Simulation summary

With DFT-PBEsol, we obtain for rhombohedral InCu2IrSc4 in #166 a mean atomic volume of 17.8 Å³/atom. Calculations on tetragonal TaSrNO2 in #108 with DFT-PBEsol yield a mean atomic volume of 13.0 Å³/atom. With PET-OMAD-S (machine-learned potential), we obtain for rhombohedral AuPt2Sr4 in #166 a mean atomic volume of 28.0 Å³/atom. With HSE06+D3, we obtain for rhombohedral Hf3S3Se2Te in #146 a mean atomic volume of 25.2 Å³/atom. Calculations on trigonal MoNbCr2N4 in #156 with MACE-MPA-0 (machine-learned potential) yield a mean atomic volume of 9.5 Å³/atom. With DFT-PBEsol, we obtain for triclinic Co3Rh3Ir3V2Ta in #2 a mean atomic volume of 12.9 Å³/atom. Calculations on Rb4TeSSe4 in Cm with PET-OMat-S (machine-learned potential) yield a mean atomic volume of 36.5 Å³/atom. With CHGNet 0.3.0+D3(BJ) (machine-learned potential), we obtain for M-fergusonite lutetium orthoniobate a mean atomic volume of 11.9 Å³/atom. With DFT-PBEsol, we obtain for trigonal Mn2SrF6 in #162 a mean atomic volume of 15.0 Å³/atom. With MACE-MPA-0 (machine-learned potential), we obtain for tetragonal NpOSe in #129 a mean atomic volume of 17.4 Å³/atom. Experimentally, NpOSe (P4/nmm) has a volume of 17.31 Å³/atom (100 K, diffraction). Calculations on cubic AlIrRuZr in #216 with SG4 yield a mean atomic volume of 15.3 Å³/atom. With DFT-PBEsol, we obtain for orthorhombic AuPt8 in #71 a mean atomic volume of 15.2 Å³/atom.